Calculated properties

1. ordered Ge0.375Si0.625 [I-42m, #121], Sn-on-Ge substitution (site 1 of 2), 1 of 24 replaced: DSH theoretical widest gap near the Fermi level 1.059 eV, theoretical gap between filled and empty levels 1.059 eV
2. BaB2HfO6 [R-3, #148], Bi-on-Hf substitution, 1 of 4 replaced: mBEEF theoretical widest gap near the Fermi level 4.245 eV, theoretical gap between filled and empty levels 0.330 eV
3. In3Al2AsSb4 [Imm2, #44], neutral Sb vacancy (site 3 of 4), cell size N_atoms = 30: HSE06 hybrid DFT (remark: doubtful: a missing or small moment may come from starting with too little spin, or none) theoretical widest gap near the Fermi level 0.210 eV, theoretical gap between filled and empty levels 0.000 eV, net spin moment of the cell 0.000 μB, largest spin moment on one atom 0.000 μB
4. MgB4 [Pnma, #62]: SCAN theoretical widest gap near the Fermi level 0.445 eV, theoretical gap between filled and empty levels 0.445 eV
5. Mo3S2SeTe3 [Cm], V substituting for Mo (next to 1 S, 2 Se and 3 Te), 1 in 15: HSE06 hybrid DFT theoretical widest gap near the Fermi level 0.989 eV, theoretical gap between filled and empty levels 0.000 eV
6. Cd2SeTe [Cm]: TASK theoretical widest gap near the Fermi level 1.768 eV, theoretical gap between filled and empty levels 1.768 eV
7. Ga3AlTeSe3 [P3m1, #156]: r²SCAN+D3(BJ) theoretical widest gap near the Fermi level 0.971 eV, theoretical gap between filled and empty levels 0.971 eV
8. Sb2Se2Te [R3m, #160], Mg-on-Sb substitution (next to 3 Se and 3 Te), 1 of 14 replaced: HSE06+D3(BJ) theoretical widest gap near the Fermi level 0.546 eV, theoretical gap between filled and empty levels 0.000 eV
9. AgBC4N4 [P-43m, #215], Cl-on-N substitution, 1 of 16 replaced: DD-r²SCANH theoretical widest gap near the Fermi level 5.112 eV, theoretical gap between filled and empty levels 5.112 eV
10. Mg2SiO4 [Cmc21], Cu substituting for Si, 1 in 6: HSE06 hybrid DFT theoretical widest gap near the Fermi level 4.420 eV, theoretical gap between filled and empty levels 1.529 eV, net spin moment of the cell 1 μB, largest spin moment on one atom 0.536 μB; vs experiment: undoped Mg2SiO4 (forsterite, Pnma): band gap 8.8 eV (298 K, approximate value)
11. Cs3IrF6 [C2/m, #12], K-on-Cs substitution (6-fold site), 1 of 9 replaced: DD-RSH-CAM theoretical widest gap near the Fermi level 8.266 eV, theoretical gap between filled and empty levels 8.266 eV
12. Cd4HgZnS6 [P3m1], neutral Hg-on-S antisite (site 5 of 6), 36-atom cell: DFT-LDA (remark: doubtful: the moment doesn't fit the electron count, so bands are partly filled on this k-mesh) theoretical widest gap near the Fermi level 0.512 eV, theoretical gap between filled and empty levels 0.000 eV
13. KZn4P3 [R-3m, #166]: HSE06 hybrid DFT theoretical widest gap near the Fermi level 1.212 eV, theoretical gap between filled and empty levels 1.212 eV
14. KCNSe [P21/c, #14], Na-on-K substitution, 1 of 8 replaced: HSE06 hybrid DFT theoretical widest gap near the Fermi level 4.655 eV, theoretical gap between filled and empty levels 4.655 eV
15. CdZnGeO4 [Cm, #8], N-on-O substitution (site 4 of 8), with 12.5% nitrogen: PBEsol0 theoretical widest gap near the Fermi level 1.997 eV, theoretical gap between filled and empty levels 1.997 eV, net spin moment of the cell 1 μB, largest spin moment on one atom 0.620 μB
16. B4PAsSb2 [I-42m, #121]: DFT-LDA theoretical widest gap near the Fermi level 0.661 eV, theoretical gap between filled and empty levels 0.661 eV
17. BeCd4Te5 [I-4, #82]: mBEEF theoretical widest gap near the Fermi level 1.563 eV, theoretical gap between filled and empty levels 1.563 eV
18. LiNbO3-type ZnSnO3 [R3c, #161], B-on-Zn substitution, 1 of 8 replaced: HSE06 hybrid DFT theoretical widest gap near the Fermi level 2.726 eV, theoretical gap between filled and empty levels 0.000 eV; vs experiment: undoped ZnSnO3 (R3c): band gap 3.4 eV
19. MgCd2ZnO4 [P3m1], neutral Cd vacancy (site 3 of 4), 48-atom cell: r2SCAN meta-GGA (remark: doubtful: the moment doesn't fit the electron count, so bands are partly filled on this k-mesh) theoretical widest gap near the Fermi level 0.688 eV, theoretical gap between filled and empty levels 0.000 eV
20. MgGa2Te4 [R-3m], neutral Te-on-Mg antisite, 28-atom cell: HSE06+D3(BJ) theoretical widest gap near the Fermi level 0.868 eV, theoretical gap between filled and empty levels 0.000 eV
21. Cd2Hg2SeTe3 [Amm2, #38], neutral Te antisite on the Cd site (next to 2 Se and 2 Te), cell size N_atoms = 32: HSE06 hybrid DFT theoretical widest gap near the Fermi level 0.789 eV, theoretical gap between filled and empty levels 0.789 eV, net spin moment of the cell 2 μB, largest spin moment on one atom 0.854 μB
22. YRhF6 [R-3, #148], neutral Rh antisite on the Y site, cell size N_atoms = 32: r2SCAN meta-GGA theoretical widest gap near the Fermi level 1.038 eV, theoretical gap between filled and empty levels 1.038 eV
23. ordered Ge0.8Si0.2 [Cm, #8], Sn-on-Si substitution (site 2 of 2), 1 of 6 replaced: HISS theoretical widest gap near the Fermi level 1.266 eV, theoretical gap between filled and empty levels 1.266 eV; vs experiment: undoped Ge0.8Si0.2 (diamond, random alloy, Fd-3m): band gap 0.85 eV (300 K)
24. 2H-WSe2: CAM-B3LYP theoretical widest gap near the Fermi level 3.909 eV, theoretical gap between filled and empty levels 3.909 eV; vs experiment: band gap 1.2 eV (2H, bulk, indirect)
25. RbSr2O6I [R-3], Cl substituting for I, 1 in 4: GGA-PBEsol theoretical widest gap near the Fermi level 1.678 eV, theoretical gap between filled and empty levels 1.678 eV
26. BeCdZnTe3 [P3m1, #156], neutral Cd antisite on the Zn site, cell size N_atoms = 24: DD-PBE0 theoretical widest gap near the Fermi level 1.911 eV, theoretical gap between filled and empty levels 1.911 eV
27. Cd2SSe [P-4m2], Te substituting for Se, 1 in 8: HSE06 hybrid DFT theoretical widest gap near the Fermi level 1.588 eV, theoretical gap between filled and empty levels 1.588 eV
28. wurtzite-stannite Ag2HgSnS4: evGW0@r²SCAN theoretical widest gap near the Fermi level 0.590 eV, theoretical gap between filled and empty levels 0.590 eV; vs experiment: band gap 1.32 eV (wurtzite-stannite)
29. GaAl2P3 [Pm, #6], Si-on-P substitution (site 4 of 6), 1 of 12 replaced: r2SCAN meta-GGA theoretical widest gap near the Fermi level 1.332 eV, theoretical gap between filled and empty levels 0.000 eV
30. Sr2ZrMnO6 [Fm-3m], F substituting for O, 1 in 24: r²SCAN0 (remark: not the ground state; doubtful) theoretical widest gap near the Fermi level 2.897 eV
31. W2MoS4Se2 [P-6m2, #187]: GGA-PBEsol theoretical widest gap near the Fermi level 1.022 eV, theoretical gap between filled and empty levels 1.022 eV
32. Hf2TiVO8 [Pmmm, #47]: HSE06 hybrid DFT (remark: doubtful) theoretical widest gap near the Fermi level 2.477 eV